First-principles data

When Ti₄VMo in Amm2 is calculated with GGA-PBEsol (remark: doubtful: the cell and its end members may not have kept one structure), the energy of mixing from V5Mo and Ti5Mo in the Cmmm structure is 57.41 meV/atom.

We ran r²SCAN on a (001)-oriented surface of CaNi₄Sn₆ in I4̄2m (4.7 Å film) and found that its surface energy is 0.83 J/m².

We ran r2SCAN-L on Zn substituting for Ta in wolframite-type GaTaO4 in P2/c (1 in 4) and found that its net spin moment of the cell is 3 μB and its largest spin moment on one atom is 0.622 μB.

When HfZrNbN₃ in P6̄m2 is calculated with r2SCAN+SOC, the density of states within about 0.4 eV of the Fermi level is 0.226 states/eV per atom.

We ran LDA on Bi2Te3 in R3m (remark: doubtful: the gap is so narrow that the bands may be inverted) and found that its mean electron mass is 0.08 electron masses. When Bi2Te3 (tetradymite, R-3m) is measured, the electron mass is 0.58 m_e (density-of-states).

When a (001)-oriented film of TiNiCu₂ (about 10 Å thick ({001} on the underlying tetragonal axes), with Ag for the outermost Cu) is calculated with HSE, the work function is 4.17 eV.

When ordered SrPbSTe₀.₅Se₀.₅ in Pm is calculated with MACE-MPA-0 (machine-learned potential), the volume is 30.7 Å³ per atom.

We ran HSE on Au substituting for Hf in Hf2Ge in I4/mcm (1 in 16) and found that its substitution energy is 2.25 eV.

When the (10-10) surface of Ca3PdAl3Ge2 in P-62m (18.0 Å film) is calculated with WC, the work function is 2.44 eV.

When Cr substituting for Al (next to 6 Al and 8 Ru) in Ru2Al3 in I4/mmm (1 in 15) is calculated with rev-vdW-DF2 (remark: doubtful: it includes the strain energy of another functional's geometry), the substitution energy is 1.71 eV.

When Re_Mo in TiWMo₂Co₁₂ in P6̄m2 (1 in 6) is calculated with r²SCAN, the lattice constant a is 5.045 Å, the lattice constant c is 8.088 Å, the mean distance from the doped site to its 12 nearest neighbours is 2.507 Å and the change in volume per atom is -0.150 %.

When Sc₅Bi₃S in P6₃/mcm is calculated with HSE, the bulk modulus is 79 GPa.

When ZrSe in P6₃/mmc is calculated with r²SCAN, the lattice constant a is 3.523 Å, the lattice constant c is 7.433 Å, the density is 7.074 g/cm³, the mean distance to the nearest neighbour is 2.755 Å and the mean distance from Se to its 6 nearest neighbours is 2.755 Å.

We ran GGA-PBEsol on Lu_In in zinc-blende indium phosphide in F4̄3m (1 in 16) and found that its calculated widest gap near the Fermi level is 0.788 eV and its calculated gap between filled and empty levels is 0.788 eV. Experimentally, undoped InP (zincblende, F-43m) has a band gap of 1.34 eV (300 K, direct).

We ran SCAN on a neutral Na vacancy in antifluorite Na2Se in Fm-3m (24-atom cell) and found that its net spin moment of the cell is 1 μB and its largest spin moment on one atom is 0.133 μB.

When a (001)-oriented surface of Ba₂VS₄ in I4/mmm (15.6 Å film) is calculated with HSE, the calculated band gap is 0.00 eV.

We ran GGA-PBEsol on Ag₄Cu₃ in C2/m and found that its calculated band gap is 0.00 eV.

When the (311) surface of L12 TiPt3 in Pm-3m (3.5 Å film) is calculated with GGA-PBEsol, the work function is 4.84 eV. Measurements on TiPt3 (Pm-3m) find a work function of 5.02 eV (single crystal, (111) face, ultraviolet photoelectron spectroscopy).

When InFe₃Ir₄O₁₄ in R3̄m is calculated with PET-OMat-S (machine-learned potential) (remark: not the ground state; doubtful: the cell and its end members may not have kept one structure), the energy of mixing from In2Ir2O7 and Fe2Ir2O7 in the Fd-3m structure is 3.463 meV/atom.

When the (11-20) surface of PdAuSnSb in P3m1 (4.2 Å film) is calculated with r2SCAN+SOC (remark: doubtful: it includes the strain energy of another functional's geometry), the surface energy is 0.62 J/m².

When CaCuPtGe₂ in I4̄m2 is calculated with HSE, the density of states within about 0.4 eV of the Fermi level is 0.361 states/eV per atom.

We ran HSE on a (110)-oriented surface of CaCuO₂ in Cmmm (18.9 Å film) and found that its work function is 6.26 eV.

When a neutral Mg vacancy (next to 2 La, 8 Mg and 2 Zn) in Mg4LaZn in Pmma (24-atom cell, from the pure elements) is calculated with PET-OMAD-S (machine-learned potential), the defect formation energy is 0.86 eV.

When the (010) surface of La6PS5 in C2/m (6.2 Å film) is calculated with HSE (remark: doubtful), the density of states within about 0.2 eV of the Fermi level is 0.309 states/eV per atom.